First-principles data

[HSEsol] Co3Al2Si3O12 garnet (remark: in its own antiferromagnetic order): magnetic moment per atom = 0.00 μ_B/atom
[vdW-DF3-opt2] ZnGa2O4 spinel: second-order elastic constant C33 = 245 GPa, second-order elastic constant C44 = 109 GPa, second-order elastic constant C66 = 109 GPa
[HSE06+D3] chalcopyrite CuFeS2 (remark: D3 may have made this false): computed energy band gap = 1.57 eV; vs experimental value: band gap 0.53 eV (chalcopyrite, 298 K)
[DFT-r2SCAN] rock-salt ZrC in Fm-3m: a-axis length = 4.711 angstrom; vs experimental value: a = 4.698 Å (cubic)
[PBE0] β-FeB: polycrystalline shear modulus G = 137 GPa, isotropic Young's modulus = 323 GPa, polycrystalline Poisson's ratio ν = 0.184, second-order elastic constant C11 = 300 GPa, second-order elastic constant C12 = 74.1 GPa, second-order elastic constant C13 = 86.7 GPa; vs experimental value: Young's modulus 588.4 GPa (orthorhombic), Poisson's ratio 0.15
[BLYP] Ca4GdO(BO3)3 in Cm: formation enthalpy = -3.15 eV per atom
[HSEsol] orthorhombic YAlO3: mean atomic volume = 9.9 Å³ per atom; vs experimental value: YAlO3 (P63/mmc): volume 12.34 Å³/atom (diffraction)
[optB86b-vdW] Co2Si in Pnma: formation enthalpy = -0.44 eV per atom; vs experimental value: formation enthalpy -27.6 kcal/mol (Co2Si type, orthorhombic)
[PBE0] barite (BaSO4): polycrystalline shear modulus G = 16.2 GPa, isotropic Young's modulus = 44.1 GPa, polycrystalline Poisson's ratio ν = 0.363, second-order elastic constant C11 = 89.0 GPa, second-order elastic constant C12 = 44.6 GPa, second-order elastic constant C13 = 35.0 GPa; vs experimental value: shear modulus 23.2 GPa (barite, single crystal, 298 K, isotropic average), Young's modulus 57.8 GPa (barite, polycrystal, natural massive barite), Poisson's ratio 0.31 (barite)
[LAK] Rb5Li6B11O22 in C2: formation enthalpy = -2.49 eV per atom
[DFT (LDA)] antiferroelectric orthorhombic PbHfO3: ε∞ = 6.19
[G0W0@r²SCAN] TlPbI3 in Cmcm, structure relaxed with r2SCAN+rVV10: computed lowest direct bandgap = 3.39 eV; vs experimental value: band gap 2.25 eV (single crystal)